| compound | space group | case | measured | theory | remark | result |
|---|---|---|---|---|---|---|
| ordered Sn0.75Si0.25O2 | Immm, #71 | neutral V(O) (next to 1 Si and 2 Sn), 36-atom cell, from the pure elements | - | PBEsol | - | E_f 3.57 eV |
| SnTe2 | I41/amd | neutral Cu interstitial, 24-atom cell, Sn-rich | - | rev-vdW-DF2 | doubtful: it includes the strain energy of another functional's geometry | E_f -0.39 eV |
| MoWGe2Si2 | Amm2, #38 | neutral W(Mo), 36-atom cell, from the pure elements | - | r²SCAN+SOC | doubtful: it includes the strain energy of another functional's geometry | E_f 0.65 eV |
| D019 SnMg3 | - | - | - | r2SCAN | - | formation energy -0.11 eV per atom |
| ordered Mg0.5Zn0.5O | R-3m, #166 | neutral Mg(Zn), 32-atom cell, from the pure elements | - | MACE-MPA-0+D3(BJ) (machine-learned potential) | - | E_f -3.04 eV |
| HfZr2S6 | C2/m | sheet, 2 layers | - | optB86b-vdW | - | E_vac − E_CBM 5.47 eV |
| N-phase NbNaO3 | - | - | volume 11.93 Å³/atom (84 K, diffraction) | r2SCAN | - | mean atomic volume 12.0 Å3/atom |
| AlSc2N3(001) surface | Immm, #71 | 9.2 Å film | - | PBEsol | - | mean nearest-neighbor separation 2.051 Å; vertical distance between the film's topmost and bottommost nuclei 7.405 Å; shortest interatomic contact 1.956 Å |
| L21 SnTiRu2 | - | - | - | PBEsol | - | formation energy -0.59 eV per atom |
| Ti3ZrS2O6 | C2/m, #12 | - | - | MACE-MPA-0+D3(BJ) (machine-learned potential) | doubtful: the cell and its end members may not have kept one structure | energy of mixing ΔE_mix (reference states: ZrTi3O8 and ZrTi3S8, both in space group Cmmm) 143.7 meV/atom |
| orthorhombic CrB(001) surface | - | 8.7 Å film | bulk CrB (orthorhombic, Bf type, Cmcm): band gap 0 eV (metallic, no gap) | rev-vdW-DF2 | - | calculated band gap E_g 0.00 eV |
| MoWS2Se2 | Pm, #6 | 2D slab, 1 layer | MoWS2Se2 (alloy, P63/mmc): optical gap 1.74 eV (nanostructure, UV-Vis absorbance) | GLLB-SC | - | calculated smallest valence-to-conduction band gap at the same k-point 2.087 eV |
| ordered AlAs0.5Sb0.5 | Cm, #8 | - | - | r2SCAN | - | mean atomic volume 26.1 Å3/atom |
| SnMgAs2 | R3m, #160 | neutral V(As) (next to 3 Mg and 1 Sn), 28-atom cell | - | PBE | - | avg. 1NN radial relaxation around the defect (+ outward, − inward) 0.050 Å; maximum host-atom displacement Δr_max 0.432 Å |
| NbP | I41md | (110) surface, 5.9 Å film | - | PBE | doubtful: it includes the strain energy of another functional's geometry | surface energy per unit area 2.16 J/m² |
| CsRbKScH6 | F-43m | - | - | PBE | - | average ε_∞ 3.116 |
| ordered Sc0.5In0.5N | R-3m, #166 | Pb(In), under -2% of biaxial strain in the (0001) plane ({111} on the underlying cubic axes), 1 in 7 | - | WC | doubtful | total spin moment per cell 0.000 Bohr magnetons; highest spin moment of any atom 0.000 Bohr magnetons |
| Sb2Se2Te | R3m, #160 | 2D slab, 1 layer | - | HSE06@PBE | - | calculated band gap E_g 1.10 eV |
| ordered Rb2S0.5Te0.5 | R-3m, #166 | - | - | HSE06@PBE | - | calculated max. energy gap near E_F 2.519 eV; calculated HOMO-LUMO energy gap ΔE_HL 2.519 eV |
| CdCl2 | R-3m, #166 | 2D slab, 1 layer | - | HSE06 | - | ionization potential (IP) 8.88 eV |
| PtAsBr | P3m1, #156 | 2D slab, 2 layers | - | PBE+D3(BJ) | - | calculated smallest valence-to-conduction band gap at the same k-point 1.267 eV |
| beta-Si3N4(0001) surface | P6_3/m, #176 | 5.8 Å film | Si3N4 (amorphous): electron affinity 2.1 eV | LDA | - | E_vac − E_CBM 4.18 eV |
| Hf3Rh3Si2Ge | P-6 | - | - | r2SCAN | - | density of states N(E) averaged over approximately E_F ± 0.4 eV 0.521 states/eV per atom |
| ZnCaMgO3 | P3m1, #156 | - | - | PW91 | - | calculated max. energy gap near E_F 1.945 eV; calculated HOMO-LUMO energy gap ΔE_HL 1.945 eV |